Computed values

## BaBeBF₇ (P2₁)
r2SCAN results
calculated band gap: 8.99 eV

## lithium beryllium hydride LiBeH₃ (P2₁)
r2SCAN results
calculated band gap: 4.28 eV

## ThFe2B2 (I4/mmm)
PBEsol results
calculated band gap: 0.00 eV

## RbAgBi2Se4 (Cmc21)
HSE06 results
calculated band gap: 1.19 eV

## RbNaSb2O6 (P-31m)
r²SCAN+rVV10 results
calculated band gap: 3.48 eV

## Li4TiS4 (I41/amd), no spin
r²SCAN+rVV10 results
calculated band gap: 2.13 eV

## rubidium zinc arsenide RbZnAs (P6₃/mmc)
HSEsol results
calculated band gap: 1.00 eV

## GeTe₂ (Pna2₁)
HSEsol results
calculated band gap: 0.74 eV
experimental value: GeTe2 (phase not stated): optical gap = 0.81 eV (film, annealed at 160 °C, partly crystallised, Tauc plot)

## monoclinic As₂Se₃
r2SCAN results
calculated band gap: 1.75 eV
experimental value: optical gap = 2.1 eV (crystalline, absorption energy)

## Cs2LiScF6 (Fm-3m)
r2SCAN results
calculated band gap: 7.41 eV

## PdZn (P213), no spin
r2SCAN results
calculated band gap: 0.00 eV

## NiMnFe3VO8 (P-1)
r²SCAN+U results
calculated band gap: 0.24 eV

## mercury gold sulfide Hg₂Au₄S₃ (Ibam)
HSE06 results
calculated band gap: 0.99 eV

## zinc aluminum technetium sulfide ZnAl₄TcS₈ (Cm)
r²SCAN+rVV10 results
calculated band gap: 0.40 eV

## Bi₂LuO₄F (I4̄m2)
HSE06 results
calculated band gap: 2.70 eV

## CuBaO₂Br (Cmcm)
r²SCANh results
calculated band gap: 2.23 eV

## Na₁₂O₅Cl₂ (I4/mmm)
HSE06 results
calculated band gap: 3.55 eV

## CdS₂O₇ (P2₁)
HSE06 results
calculated band gap: 6.29 eV

## manganese gold boride MnAu₃B (Pmmn)
r2SCAN results
calculated band gap: 0.00 eV

## thallium indium iodide TlInI₂ (Amm2)
DD-RSH-CAM with spin-orbit coupling results
calculated band gap: 1.76 eV

## barium lead iodide Ba₂PbI₆ (P6̄2m)
HSE06 results
calculated band gap: 3.07 eV

## lanthanum magnesium nickel boride LaMg₂Ni₇B₂ (R3̄m)
r2SCAN results
calculated band gap: 0.00 eV

## Lu₂O₂S (P3̄m1)
HSE06 results
calculated band gap: 4.14 eV
experimental value: optical gap = 4.48 eV (at an unstated temperature, by diffuse reflectance, on a powder)

## TaFr₂OF₅ (Cm)
DD-r²SCANH with spin-orbit coupling results
calculated band gap: 9.07 eV